DFT results

Crystal & Symmetry & Functional & Cell volume per atom [Å³/atom] & observed \\
\hline
zinc-blende ZnS & F$\bar{4}$3m & DFT-PBEsol & 19.2 & volume = 19.78 Å³/atom (diffraction) \\
Ga$_{2}$SbP & P$\bar{4}$m2 & optB88-vdW & 25.7 & - \\
B3P2Sb & I-4m2 & DFT-PBE & 14.0 & - \\
WNbCN & P3m1 & DFT-PBE & 10.8 & - \\